Computed values

According to PET-MAD-S 1.6 (machine-learned potential), the (11-20) surface plane of rhombohedral ordered HgS0.2Se0.8 (R3m) (6.5 Å thick) has a specific surface energy of 0.24 J m⁻².
At the PBEsol level, orthorhombic ordered In0.2Ga0.6Al0.2As (Imm2) shows an aggregate compressional wave velocity V_P of 4.812 km/s, a polycrystalline shear wave velocity of 2.736 km/s and a Debye temperature from elastic constants of 314.8 K.
At the PBE level, a sheet of Mo3SeS5 (remark: doubtful) shows a conduction band minimum below the vacuum level of 4.31 eV.
At the PBEsol level, orthorhombic ordered Ge0.25Si0.75 (Pmc2_1) shows a calculated energy of the lowest unoccupied state relative to the highest occupied state of 0.132 eV.
According to PBE, the (110) surface of Fe2CoPd (P4/mmm) (3.9 Å film) has a specific surface energy of 1.94 J m⁻².
At the PBE level, the (100) surface plane of monoclinic magnesium zinc oxide Mg5ZnO6 (C2/m) (12.8 Å thick) shows an average nearest-neighbor distance ⟨d_NN⟩ of 2.118 Å, a film thickness (nucleus to nucleus) of 10.78 Å and a shortest interatomic contact of 2.099 Å.
According to LDA, the (11-20) surface plane of trigonal In3P2Sb (P3m1) (6.5 Å thick) has a conduction band minimum below the vacuum level of 4.69 eV.
According to PBE, trigonal CoPdNi intermetallic (P-3m1) has an average DOS within approximately ±0.4 eV of the Fermi level of 1.256 states/eV per atom, a spin polarization near the Fermi level of -65.28 % and a maximum local spin moment of 1.840 μ_B.
According to r2SCAN+D3(BJ)-ATM, an atomically thin sheet of beta-indium monoselenide (P6_3/mmc) (2-layer) (remark: doubtful) has a hole effective mass (harmonic mean over directions) of 3.444 m_e.
According to PBE+D3(BJ), Bi on the Sn site (site 3 of 4) in monoclinic ordered SnS0.75Se1.25 (Cm) (doped with 25% bismuth) has a lattice parameter a of 24.62 Å, a b of 3.791 Å, a cell parameter along the c axis of 6.656 Å, an average distance from the dopant site to its 6 nearest neighbors of 2.837 Å and a lattice volume change on a per-atom basis of 1.869 %.
According to r²SCAN, Ag6Pb6Au2BiSb (Amm2) has a cell volume per atom of 25.4 Å³/atom.
According to PBEsol, a neutral C-on-Si antisite in NbSiC2 (P3m1) (36-atom cell) has an average outward displacement of the defect's nearest neighbors of -0.260 Å and a displacement d_max of the most displaced host atom of 0.381 Å.
At the rSCAN level, the (100) surface plane of tetragonal yttrium indium nitride YInN2 (P4/nmm) (8.6 Å thick) shows an ionization energy of 3.94 eV.
According to PBE+D3(BJ), the (110) surface plane of rock-salt zinc oxide (Fm-3m) (10.7 Å thick) (remark: doubtful: it includes the strain energy of another functional's geometry) has a specific surface energy of 1.82 J m⁻².
According to SevenNet-l3i5 (machine-learned potential), cubic ordered Ba0.25Sr0.75SnO3 (Im-3m) has a formation energy from the elements of -2.18 eV atom⁻¹.
According to PBE, orthorhombic barium iron sulfide BaFe2S3 (Cmcm) (remark: doubtful) has a cell volume per atom of 20.2 Å³/atom. Measurements on it find a volume of 21.70 Å³/atom (diffraction).
According to PBE, a neutral vacant S site in cubic tantalum gold sulfide Ta5AuS (F-43m) (28 atoms per supercell, pure elements as reference) has a formation energy E_f of 3.00 eV.
According to MS2, trigonal Hf3SeS5 (P31m) (remark: doubtful: it includes the strain energy of another functional's geometry) has a formation energy from the elements of -1.59 eV atom⁻¹.
According to LDA, monoclinic ordered WS1.5Se0.5 (Pm) has a calculated E_g of 0.76 eV.
At the LDA level, a neutral Ge antisite on the C site (site 2 of 2) in trigonal Si2CGe (P3m1) (32 atoms per supercell, pure elements as reference) (remark: doubtful: it includes the strain energy of another functional's geometry) shows a formation energy E_f of -0.36 eV.
According to MEAM (force field), monoclinic CoNi2 intermetallic (C2/m) (remark: without LO-TO splitting) has a highest Γ-point phonon frequency of 305 cm-1.
According to PBEsol, the (11-20) surface of Al2NP (R3m) (3.4 Å film) has a conduction band minimum below the vacuum level of 3.26 eV.
At the PBEsol level, triclinic Sr5Sb2PO12 (P-1) shows a cell volume per atom of 13.7 Å³/atom.
At the PBE level, rhombohedral nickel trialuminide (NiAl3) (R-3m) shows a lattice parameter a of 2.863 Å, a cell parameter along the c axis of 24.64 Å, a density of 3.978 g cm⁻³, an average nearest-neighbor distance ⟨d_NN⟩ of 2.553 Å and a shortest interatomic contact of 2.467 Å. As measured, NiAl3 (Pnma) has a density of 3.957 g/cm³ (X-ray).
At the PBE level, Ag substituting for Cu in AlCu (R-3m) (1 in 16) (remark: doubtful: it includes the strain energy of another functional's geometry) shows a substitutional energy of 0.32 eV.
According to PBEsol, the (10-11) surface plane of rhombohedral germanium triphosphide (GeP3) (R-3m) (15.4 Å thick) has a work function φ of 4.47 eV.
According to PBEsol, Cd substituting for Al in ScGa2AlN4 (P-42m) (1 in 4) has a substitutional energy of 5.19 eV.
According to PBEsol, the (110) surface plane of cubic sodium platinum hydride Na2PtH6 (Fm-3m) (7.7 Å thick) has an ionization energy of 6.12 eV.
According to PBE, the (100) surface plane of monoclinic Zn2Al5 intermetallic (C2/m) (4.7 Å thick) has a work function φ of 4.09 eV.
At the r²SCAN level, a (110) thin film of RuNiAl2 intermetallic (thickness ~10 Å, Co replacing the outermost Al atoms) shows an average DOS within approximately ±0.2 eV of the Fermi level of 0.588 states/eV per atom, a spin polarization near the Fermi level of -44.54 % and a maximum local spin moment of 2.174 μ_B.
At the PBEsol level, the (001) surface of YSc4N5 (I4/m) (9.1 Å film) shows a conduction band minimum below the vacuum level of 3.37 eV.
According to PBEsol, the (100) surface plane of tetragonal lanthanum ruthenium silicide LaRu2Si2 (I4/mmm) (8.4 Å thick) has a calculated E_g of 0.00 eV. As measured, bulk LaRu2Si2 (ThCr2Si2 type, I4/mmm) has a band gap of 0 eV (a metal, no gap).